{"compound": "Ge₀.₆₂₂Mg₀.₃₇₈Te", "space_group": "R3m, no. 160", "system": "random alloy", "method": "r²SCAN+rVV10", "cell volume per atom [A^3/atom]": 27}
{"compound": "CuAl₀.₅Ga₀.₅S₂", "space_group": "I-42d, no. 122", "system": "random alloy", "method": "r²SCAN", "cell volume per atom [A^3/atom]": 18}
{"compound": "haidingerite (CaHAsO₄·H₂O)", "method": "r²SCAN+rVV10", "cell volume per atom [A^3/atom]": 11, "lab value": "volume = 11.07 Å³/atom (diffraction)"}
{"compound": "Ti₃TaS₈", "space_group": "R-3m, no. 166", "method": "r²SCAN+rVV10", "cell volume per atom [A^3/atom]": 20}
{"compound": "PbHg2Cl6", "space_group": "P-1", "method": "r²SCAN+rVV10", "cell volume per atom [A^3/atom]": 28}
{"compound": "NbIrSe₄", "space_group": "Pmn2₁, no. 31", "method": "r²SCAN+rVV10", "cell volume per atom [A^3/atom]": 22}
{"compound": "Mn₀.₇₅Sc₀.₂₅CoSi", "space_group": "Pnma, no. 62", "system": "random alloy", "method": "r²SCAN", "cell volume per atom [A^3/atom]": 13}
{"compound": "BaMnP2O7", "space_group": "P21/c", "method": "r²SCAN+U", "cell volume per atom [A^3/atom]": 14}
{"compound": "LaV₀.₈₇₅Y₀.₁₂₅O₃", "space_group": "P2₁/c, no. 14", "system": "random alloy", "method": "r²SCAN+U", "cell volume per atom [A^3/atom]": 13}
{"compound": "Y6WO12", "space_group": "R-3", "method": "r²SCAN", "cell volume per atom [A^3/atom]": 14, "lab value": "volume = 13.45 Å³/atom (diffraction)"}
{"compound": "Ge₀.₉₃₃Mg₀.₀₆₇Te", "space_group": "R3m, no. 160", "system": "random alloy", "method": "r²SCAN+rVV10", "cell volume per atom [A^3/atom]": 27}
{"compound": "Ga₂Al₄O₉", "space_group": "P-3c1, no. 165", "method": "r²SCAN", "cell volume per atom [A^3/atom]": 9}
{"compound": "CaNi₃", "space_group": "R-3m, no. 166", "method": "r²SCAN", "cell volume per atom [A^3/atom]": 14}
{"compound": "BaV₁₃O₁₈", "space_group": "P1, no. 1", "method": "r²SCAN+U", "cell volume per atom [A^3/atom]": 11, "lab value": "BaV13O18 (R-3): volume = 10.09 Å³/atom (diffraction)"}
{"compound": "MgSnO3", "space_group": "R3c", "method": "r²SCAN", "cell volume per atom [A^3/atom]": 11}
{"compound": "Bi₃.₅₇₁Sb₀.₄₂₉GeTe₇", "space_group": "P-3m1, no. 164", "system": "random alloy", "method": "r²SCAN+rVV10", "cell volume per atom [A^3/atom]": 33}